First-principles data

ilmenite-type MgGeO3 [R-3]; optB88-vdW; theoretical maximum gap around the Fermi energy: 4.122 eV; theoretical E_gap (HOMO-LUMO): 4.122 eV [observed: MgGeO3 (Pbca): optical gap = 5.68 eV (polycrystal, 295 K, diffuse reflectance)]
ordered In0.625Al0.375As0.25Sb0.75 [Pm, no. 6]; DFT-r2SCAN; theoretical maximum gap around the Fermi energy: 0.380 eV; theoretical E_gap (HOMO-LUMO): 0.380 eV
Cd2BiAsO6 [Cmc21, no. 36], V_O^× defect (site 2 of 4), 40 atoms per supercell; GW (G0W0 from r²SCAN); theoretical maximum gap around the Fermi energy: 3.554 eV; theoretical E_gap (HOMO-LUMO): 3.554 eV
LT-TiPtGe, Sr_Ti defect, 1 of 8 replaced; DFT-HSE06; theoretical maximum gap around the Fermi energy: 1.186 eV; theoretical E_gap (HOMO-LUMO): 0.000 eV
ZrSnS3Se [C2/m, no. 12], V_Zr^× defect, 24 atoms per supercell; TASK; theoretical maximum gap around the Fermi energy: 0.613 eV; theoretical E_gap (HOMO-LUMO): 0.613 eV
LaNbO4 [I41/a], Ta substituting for Nb, 1 in 8; HISS; theoretical maximum gap around the Fermi energy: 6.756 eV; theoretical E_gap (HOMO-LUMO): 6.756 eV [observed: undoped LaNbO4 (monoclinic fergusonite, C2/c): band gap = 4.35 eV (powder, UV-vis diffuse reflectance)]
CaIn2O4 [Cmcm]; DFT-PBEsol; theoretical maximum gap around the Fermi energy: 1.738 eV; theoretical E_gap (HOMO-LUMO): 1.738 eV [observed: CaIn2O4 (Pnma): band gap = 3.2 eV (powder, approximate, RuO2-loaded photocatalyst)]
Sc2S3 (scandium sesquisulfide) [R-3, no. 148], Sc_i^× defect, 30 atoms per supercell; DFT-HSE06; theoretical maximum gap around the Fermi energy: 1.684 eV; theoretical E_gap (HOMO-LUMO): 0.000 eV [observed: undoped Sc2S3 (Fddd): band gap = 2.8 eV]
wurtzite-stannite copper zinc silicon sulfide, Te_Zn defect, 1 of 4 replaced; DFT-HSE06; theoretical maximum gap around the Fermi energy: 1.777 eV; theoretical E_gap (HOMO-LUMO): 1.777 eV [observed: undoped Cu2ZnSiS4 (orthorhombic, wurtzite-derived, Pmn21): band gap = 2.94 eV]
Cs2CoSiO4 [Cmc21, no. 36], B_Si defect, 1 of 4 replaced; DFT-HSE06 (remark: doubtful); theoretical maximum gap around the Fermi energy: 1.625 eV
LiCd2GaSe4 [I-4]; DFT-PBEsol; theoretical maximum gap around the Fermi energy: 1.246 eV; theoretical E_gap (HOMO-LUMO): 1.246 eV
NbRhCuIn [F-43m], Hf substituting for Nb, 1 in 8; DFT-HSE06; theoretical maximum gap around the Fermi energy: 0.262 eV; theoretical E_gap (HOMO-LUMO): 0.000 eV